{"compound": "Mg2Sn2GeO8", "space_group": "C2/m, No. 12", "system": "neutral point defect V_O (next to 1 Ge), 26-atom cell, from the pure elements", "method": "r²SCAN", "E_form [eV]": 4.86}
{"compound": "ZrF4", "space_group": "P21/c, No. 14", "system": "(001)-oriented surface, 3.8 Å film", "method": "HSE", "conduction band minimum below the vacuum level [eV]": 4.85}
{"compound": "CsUAuTe3", "space_group": "Cmcm, No. 63", "system": "(110)-oriented surface, 8.4 Å film", "method": "LDA", "vacuum work function [eV]": 3.95}
{"compound": "CaZrIr2", "space_group": "P4/mmm, No. 123", "method": "r²SCAN", "density of electronic states g(E) within roughly 0.4 eV on either side of the Fermi level [states/eV per atom]": 0.342}
{"compound": "chalcopyrite ZnSnAs2", "system": "point defect Sc_Sn, 1 in 10", "method": "HSE", "remark": "doubtful", "substitution energy [eV]": -0.64}
{"compound": "Rb2CuAuCl6", "space_group": "I4/mmm, No. 139", "system": "(100)-oriented surface, 14.0 Å film", "method": "HSE", "ionization energy [eV]": 6.59}
{"compound": "PdNiAu2Sn6", "space_group": "P21/c, No. 14", "method": "MACE-MPA-0 (machine-learned potential)", "cell volume per atom [Å³ per atom]": 22.5}
{"compound": "PtCu2Al", "space_group": "C2/m, No. 12", "system": "(010)-oriented surface, 6.9 Å film", "method": "r²SCAN", "vacuum work function [eV]": 4.44}
{"compound": "Ca2La4As3N2", "space_group": "I4/mmm, No. 139", "system": "neutral point defect La_Ca, 33-atom cell", "method": "r²SCAN", "density of electronic states g(E) within roughly 0.4 eV on either side of the Fermi level [states/eV per atom]": 0.251}
{"compound": "Hf5SnSb2", "space_group": "I4/mcm, No. 140", "method": "r²SCAN", "density of electronic states g(E) within roughly 0.4 eV on either side of the Fermi level [states/eV per atom]": 0.653}
{"compound": "post-perovskite MgGeO3", "space_group": "Cmcm, No. 63", "system": "point defect P_Mg, 1 in 6", "method": "B1WC", "remark": "doubtful", "theoretical largest Eg near the Fermi energy [eV]": 1.149, "experiment": "undoped MgGeO3 (Pbca): optical gap = 5.68 eV (polycrystal, 295 K, diffuse reflectance)"}
{"compound": "Ti4RhCo", "space_group": "P4/mmm, No. 123", "system": "neutral point defect Rh_Co, 24-atom cell", "method": "GGA-PBEsol", "remark": "doubtful", "net spin magnetisation per cell [μB]": 0.320, "highest spin moment of any atom [μB]": 0.168}
{"compound": "Pb4Sn3Se2Te5", "space_group": "Cm, No. 8", "system": "point defect Sb_Pb (site 4 of 4), 1 in 12", "method": "vdW-DF3-opt1", "substitution energy [eV]": 1.17}
{"compound": "In5P2Sb3", "space_group": "Cm, No. 8", "method": "HSE", "theoretical highest occupied to lowest unoccupied eigenvalue gap [eV]": 0.085}
{"compound": "Zr2TiS6", "space_group": "C2/m, No. 12", "system": "nanosheet, 1 layer", "method": "r2SCAN+D3(BJ)", "cleavage energy [J m-2]": 0.36}
{"compound": "BaGa2Ge2", "space_group": "P-3m1, No. 164", "system": "(10-11)-oriented surface, 10.0 Å film", "method": "GGA-PBEsol", "surface energy per unit area [J m-2]": 0.42}
{"compound": "LiNbO3-type ZnGeO3", "space_group": "R3c, No. 161", "method": "GW (G₀W₀@r2SCAN)", "theoretical largest Eg near the Fermi energy [eV]": 4.125, "theoretical highest occupied to lowest unoccupied eigenvalue gap [eV]": 4.125}
{"compound": "Zr3CoPtNiAl3", "space_group": "P3, No. 143", "method": "GGA-PBEsol", "density of electronic states g(E) within roughly 0.4 eV on either side of the Fermi level [states/eV per atom]": 0.487}
{"compound": "Zr2S3Te", "space_group": "C2/m, No. 12", "system": "point defect As_S (site 2 of 3), 1 in 18", "method": "rVV10", "substitution energy [eV]": 2.19}
{"compound": "Co2Al5", "space_group": "P63/mmc, No. 194", "system": "point defect Mo_Al (next to 6 Al and 6 Co), 1 in 20", "method": "WC", "remark": "doubtful: it includes the strain energy of another functional's geometry", "substitution energy [eV]": 1.49}
{"compound": "Ca3Pt2Ga4", "space_group": "C2/m, No. 12", "system": "point defect Al_Pt, 1 in 6", "method": "GGA-PBEsol", "substitution energy [eV]": 1.49}
{"compound": "TaCo6Al", "space_group": "P-6m2", "system": "neutral Co vacancy (site 2 of 2), 24-atom cell", "method": "r2SCAN+rVV10", "density of electronic states g(E) within roughly 0.4 eV on either side of the Fermi level [states/eV per atom]": 0.834, "electron spin polarization in an energy window around EF [%]": -54.57, "net spin magnetisation per cell [μB]": 20.38, "highest spin moment of any atom [μB]": 1.712}
{"compound": "CrB-type NbB", "space_group": "Cmcm", "system": "S substituting for B, 1 in 14", "method": "r2SCAN+rVV10", "substitution energy [eV]": 1.88}
{"compound": "Zr5Al2Sb", "space_group": "Fmmm, No. 69", "system": "neutral point defect V_Zr (14-fold site), 32-atom cell", "method": "r²SCAN", "density of electronic states g(E) within roughly 0.4 eV on either side of the Fermi level [states/eV per atom]": 0.935}